DFT results

## SnZnCu2O4 (P-1), P-1 site ordering
r2SCAN results
average volume per atom: 12.5 Å³ per atom

## C4H7N3S2 (P21/c)
r2SCAN+rVV10 results
remark: doubtful: the cells may differ in a second way, such as a distortion that only some of them made, so their differences needn't come from the stated change
average volume per atom: 10.6 Å³ per atom

## InTaNbC (P-3m1)
HSE06 results
average volume per atom: 15.5 Å³ per atom

## ordered MgSe0.5S0.5 (Pmc21)
AM05 results
average volume per atom: 24.5 Å³ per atom

## Mo3W2Ta3 (Imm2)
EAM (force field) results
average volume per atom: 16.5 Å³ per atom

## SnCa3F2 (Cmcm), at p = 1.5 GPa
r2SCAN results
average volume per atom: 22.3 Å³ per atom

## ordered Ta1.5Nb0.5O5 (Cm), under biaxial strain of -1.6% in the (001) plane
PET-OMat-S+D3(BJ) (machine-learned potential) results
average volume per atom: 13.8 Å³ per atom

## Ru3Ge (Pm-3m)
rVV10 results
remark: doubtful
average volume per atom: 14.5 Å³ per atom

## Ni3CoPd2Ir2Si4 (Pmm2)
PBEsol results
average volume per atom: 12.2 Å³ per atom

## Al7NSb6 (I-4m2)
PBEsol results
average volume per atom: 25.4 Å³ per atom

## orthorhombic perovskite NbKO3, at p = 7.5 GPa
PET-OMAD-S+D3(BJ) (machine-learned potential) results
average volume per atom: 12.0 Å³ per atom
measured: NbKO3 (Amm2) at ambient pressure: volume = 12.94 Å³/atom (diffraction)

## Sb (C2/m)
rVV10 results
average volume per atom: 33.3 Å³ per atom
measured: Sb (R-3m): volume = 30.20 Å³/atom (diffraction)